zirconium niobium ruthenium nitride (ZrNbRuN3) in P6322 | GGA-PBEsol (remark: doubtful) | resistivity from phonons at 300 K (in the basal plane) 84.92 μΩ cm | resistivity from phonons at 300 K (along c) 81.87 μΩ cm | electron-phonon coupling constant λ 1.286 | electrons' mean free path at 300 K 1.407 nm
Na3PSe4 in Pmn21, using the Ag3PSe4 cell parameters | r²SCAN | lowest optical phonon at the zone centre (negative if imaginary) 27.19 cm⁻¹
K5AgO2S in P4/mmm | GGA-PBEsol | volume 27.1 Å³/atom
Ca-Cu-In compound CaCu4In in F-43m, +1.5% strain along [001], no Poisson relaxation | PET-OMat-S (machine-learned potential) (remark: without LO-TO splitting) | highest zone-center phonon 234 cm-1
Zn2HgAsI3 in Pm | GGA-PBEsol | volume 33.4 Å³/atom
MnCo4Ga3 in R-3m, -1.2% biaxial strain in the (0001) plane | SevenNet-0 (machine-learned potential) (remark: without LO-TO splitting) | highest zone-center phonon 228 cm-1
Rb2K3LiO2Te in Pmm2 | r²SCAN (remark: doubtful) | static dielectric constant 7.2
sodium sulfide (NaS3) in Imm2 | MS0 (remark: doubtful: it includes the strain energy of another functional's geometry) | formation energy -0.47 eV/atom
La-Ni-Zn-Ga compound LaNiZnGa2 in I-4m2 | HSE06 | lowest optical phonon at the zone centre (negative if imaginary) 28.06 cm⁻¹
Sc2S2Te in Immm | GGA-PBEsol | hole mass (harmonic mean over directions) 0.249 m_e | shear modulus (Hill average) 32.22 GPa | Young's modulus (Hill average) 80.45 GPa | Poisson's ratio (Hill average) 0.249 | longitudinal speed of sound in a polycrystal 4.985 km/s
Ti-Cu compound Ti5Cu3 in P-4m2 | WC (remark: doubtful: it includes the strain energy of another functional's geometry) | formation energy -0.04 eV/atom
SnSi3 in P-6m2 | r2SCAN+rVV10 | volume 23.3 Å³/atom
Fe-Ir-Al compound FeIr2Al3 in P4/mmm | LDA | volume 12.5 Å³/atom
Ta-Rh compound TaRh3 in P63/mmc, using the WRh3 cell parameters | optB86b-vdW | density of states within about 0.2 eV of the Fermi level 0.654 states/eV per atom
V6NbMo in Amm2 | MACE-MPA-0 (machine-learned potential) (remark: without LO-TO splitting) | highest zone-center phonon 274 cm-1
InB3P2As2 in Cm | GGA-PBEsol | density of states within about 0.2 eV of the Fermi level 0.038 states/eV per atom
rubidium indium lutetium sulfide (Rb2InLuS4) in P2/m | GGA-PBEsol | lowest optical phonon at the zone centre (negative if imaginary) 56.36 cm⁻¹ | mean electronic relative permittivity 5.570 | long-wavelength refractive index (mean over directions) 2.360
PbB2SeS3 in C2 | RPA@r2SCAN | energy of mixing from PbB2Se4 and PbB2S4 in the I422 structure 7.111 meV/atom
PbSnSSe in P2/m, -1% uniaxial deformation along [100] | GAM | energy relative to the unstrained cell 0.574 meV/atom | uniaxial stress, positive in tension -0.583 GPa
SrHSBr in P63mc | PET-OMat-S (machine-learned potential) | volume 30.3 Å³/atom
InPO4 in I-4 | r²SCAN | volume 17.3 Å³/atom [observed: InPO4 (Cmcm): volume 11.75 Å³/atom (diffraction)]
W3MoS3Se5 in P3m1, biaxially strained by -1% in the (0001) plane | rVV10 | lowest optical phonon at the zone centre (negative if imaginary) 15.63 cm⁻¹
ruthenium gold bismuth oxide (RuAuBi2O6) in R3 | AM05 | volume 14.3 Å³/atom
Zr3S3SeTe2 in Cm, biaxially strained by -3% in the (001) plane | LDA (remark: doubtful: the gap is so narrow that the bands may be crossed or inverted) | calculated band gap 0.06 eV